Within GGA-PBEsol, NbCo₂Ga (P4/mmm) is found to have a resistivity times mean free path, ρλ (mean over directions) of 8.163 10⁻¹⁶ Ω m², a resistivity times mean free path, ρλ (in the basal plane) of 7.791 10⁻¹⁶ Ω m², a resistivity times mean free path, ρλ (along c) of 9.027 10⁻¹⁶ Ω m², a Poisson's ratio (Hill average) of 0.316, a longitudinal speed of sound in a polycrystal of 6.020 km/s and a transverse speed of sound in a polycrystal of 3.123 km/s.
TaSiC₂ (R-3m) was studied in GGA-PBEsol, where its resistivity times mean free path, ρλ (mean over directions) equals 10.43 10⁻¹⁶ Ω m², its resistivity times mean free path, ρλ (in the basal plane) equals 11.68 10⁻¹⁶ Ω m², its resistivity times mean free path, ρλ (along c) equals 8.583 10⁻¹⁶ Ω m², its Poisson's ratio (Hill average) equals 0.242, its longitudinal speed of sound in a polycrystal equals 7.320 km/s and its transverse speed of sound in a polycrystal equals 4.272 km/s.
YAuGa (P6₃/mmc) was studied in GGA-PBEsol, where its resistivity times mean free path, ρλ (mean over directions) equals 13.02 10⁻¹⁶ Ω m², its resistivity times mean free path, ρλ (in the basal plane) equals 20.34 10⁻¹⁶ Ω m², its resistivity times mean free path, ρλ (along c) equals 7.573 10⁻¹⁶ Ω m², its Poisson's ratio (Hill average) equals 0.273, its longitudinal speed of sound in a polycrystal equals 4.155 km/s and its transverse speed of sound in a polycrystal equals 2.322 km/s.
Within r²SCAN, D022 TiAl₃ is found to have a resistivity times mean free path, ρλ (mean over directions) of 14.38 10⁻¹⁶ Ω m², a resistivity times mean free path, ρλ (in the basal plane) of 14.04 10⁻¹⁶ Ω m², a resistivity times mean free path, ρλ (along c) of 15.11 10⁻¹⁶ Ω m², a Poisson's ratio (Hill average) of 0.172, a longitudinal speed of sound in a polycrystal of 8.459 km/s and a transverse speed of sound in a polycrystal of 5.324 km/s. When it is measured, the Poisson's ratio is 0.16 (single crystal).
TaRhCo2 (P4/mmm) was studied in GGA-PBEsol, where its resistivity times mean free path, ρλ (mean over directions) equals 9.757 10⁻¹⁶ Ω m², its resistivity times mean free path, ρλ (in the basal plane) equals 10.00 10⁻¹⁶ Ω m², its resistivity times mean free path, ρλ (along c) equals 9.298 10⁻¹⁶ Ω m², its Poisson's ratio (Hill average) equals 0.266, its longitudinal speed of sound in a polycrystal equals 6.028 km/s and its transverse speed of sound in a polycrystal equals 3.404 km/s.
NiAs (P6₃/mmc) (lattice parameters set to NiSb values) was studied in GGA-PBEsol, where its resistivity times mean free path, ρλ (mean over directions) equals 8.022 10⁻¹⁶ Ω m², its resistivity times mean free path, ρλ (in the basal plane) equals 7.415 10⁻¹⁶ Ω m² and its resistivity times mean free path, ρλ (along c) equals 9.596 10⁻¹⁶ Ω m².